schiavinatoite (BNbO₄), neutral vacancy on the Nb sublattice (V_Nb), 36-atom cell, from the pure elements by DFT-PBEsol -> defect formation energy 17.4 eV
BaPb (Cmcm), (100) surface, 7.9 Å film by PET-OMat-S (machine-learned potential) -> surface energy 0.5 J/m2
MoCrAl (I4mm), (110) surface, 4.4 Å film by DFT-PBE (remark: doubtful) -> surface energy 2.1 J/m2
SbPbAsO₆ (P312) by DFT-PBE (remark: without LO-TO splitting) -> maximum zone-center phonon frequency (no LO-TO splitting) 647 cm^-1
MoSeTe (R3m), isolated sheet, 3 layers by HSE06@PBE (remark: doubtful) -> conduction band minimum below the vacuum level 4.7 eV
Zr2CN (R-3m), B substituting for C, 1 in 8 by PET-OMat-S (machine-learned potential) -> substitutional energy 1.0 eV
YLuSc₂O₆ (R3) by DFT-PBEsol -> enthalpy of formation -3.6 eV per atom
In₈Al₃GaP₁₂ (P1) by PET-OMAD-S (machine-learned potential) -> atomic volume 24 Å³/atom
tetragonal YOCl (P4/nmm), (100) surface, 3.9 Å film by PBE0@PBE -> calculated E_gap 7.3 eV
ordered HfS₀.₇₅Se₁.₂₅ (Cm), isolated sheet, 2 layers by PBE+D3(BJ) -> calculated minimum vertical band gap 0.555 eV
NaLuO₂ (I4₁/amd), (001) surface, 10.1 Å film by vdW-DF-C09 -> conduction band minimum below the vacuum level 1.1 eV
SnSi₂ (P3̄m1), B substituting for Si (B_Si) (next to 1 Si and 3 Sn), 1 in 16 by DFT-PBE -> a-axis lattice constant 4.087 Å, c-axis lattice parameter 10.09 Å, ⟨dNN⟩ (dopant site, 4-fold coordination) 2.237 Å, lattice volume change on a per-atom basis -3.652 %
Cd₅ZnSe₃Te₃ (Cm), neutral Se antisite on the Te site (Se_Te) (next to 3 Cd and 1 Zn), 36-atom cell, from the pure elements by DFT (LDA) -> defect formation energy -0.4 eV
β-NaBH₄ (P4₂/nmc) by DFT (LDA) (remark: doubtful: it includes the strain energy of another functional's geometry) -> enthalpy of formation -0.4 eV per atom; vs experiment: NaBH4 (Fm-3m): formation enthalpy = -191 kJ/mol
eta-AuSn₄ (Ccce), (110) surface, 8.5 Å film by DFT (r2SCAN) (remark: doubtful) -> density of electronic states g(E) within roughly 0.2 eV on either side of the Fermi level 0.400 states/eV per atom
ordered Zn₀.₅Cd₀.₅O, slab cut parallel to the (110) plane, about 9 Å thick ({100} on the underlying cubic axes), with Sr for the outermost Cd by DFT-PBEsol -> calculated E_gap 0.0 eV
ordered Sc₀.₅Al₀.₅N (P3m1), neutral vacancy on the Sc sublattice (V_Sc), 36-atom cell by DFT (LDA) -> calculated width of the largest electronic gap close to EF 2.667 eV, calculated ε(lowest unoccupied) − ε(highest occupied) 0.312 eV
ordered BiSbS₁.₅Te₀.₂₅Se₁.₂₅ (Pm) by PBE+D3(BJ) -> Se–neighbour distance averaged over the 3 closest atoms 2.933 Å, Te–neighbour distance averaged over the 3 closest atoms 3.077 Å
C15 YAl₂, neutral Y antisite on the Al site (Y_Al), 24-atom cell, Al-rich by PET-OMat-S (machine-learned potential) -> defect formation energy 3.6 eV
HfSnS₃Se (P3m1), As substituting for Se (As_Se), 1 in 4 by rVV10 -> substitutional energy 2.1 eV
InGaAlAs3 (Imm2), (010) surface, 6.2 Å film by DFT-PBEsol -> valence band maximum below the vacuum level 5.0 eV
AlCu (P6̄m2), (112̄0) surface, 9.8 Å film by rSCAN -> density of electronic states g(E) within roughly 0.2 eV on either side of the Fermi level 0.278 states/eV per atom
YInN₂ (R3̄m), neutral vacancy on the Y sublattice (V_Y), 28-atom cell, from the pure elements by MACE-MPA-0 (machine-learned potential) -> defect formation energy 5.1 eV
Al₇BN₈ (P3m1) by DFT (r2SCAN) -> mixing energy relative to AlN and BN in the P63mc structure 113.6 meV atom⁻¹
In₂AlAsSb₂ (P3m1), Sn substituting for Al (Sn_Al), 1 in 4 by DFT-PBE -> density of electronic states g(E) within roughly 0.4 eV on either side of the Fermi level 0.128 states/eV per atom
beta-GaS (P63/mmc), sheet, 3 layers by HSE06@PBE -> calculated E_gap 2.6 eV; vs experiment: GaS (hexagonal layered, P63/mmc): optical gap = 3.02 eV (few layers, film, 2 layers, UV-visible absorption spectroscopy)
RbGdS2 (R-3m), (11-20) surface, 6.1 Å film by DFT-PBEsol -> surface energy 0.7 J/m2
SnBiSbTe₄ (R3m) by revTPSS (remark: doubtful: the gap is so narrow that the bands may be inverted) -> direction-averaged hole mass mh (harmonic mean) 0.072 m_e
In2AlGaP4 (Cm) by DFT-PBEsol -> calculated E_gap 1.2 eV; vs experiment: Al0.25Ga0.25In0.5P (alloy, F-43m): band gap = 2.25 eV (disordered alloy, at direct-indirect crossover composition)
HfZrTiGeO8 (I-4), neutral O vacancy (next to 1 Ge), 24-atom cell, from the pure elements by DFT (r2SCAN) (remark: doubtful: it includes the strain energy of another functional's geometry) -> defect formation energy 4.3 eV
ScIn₃AlGaN₆ (Cm) by DFT-PBE -> direction-averaged hole mass mh (harmonic mean) 0.420 m_e, mixing energy relative to ScIn₃Al₂N₆ and ScIn₃Ga₂N₆ in the Cm structure 0.091 meV atom⁻¹
GaAlNAs (P3m1), (112̄0) surface, 5.4 Å film by PBE+D3(BJ) -> conduction band minimum below the vacuum level 4.6 eV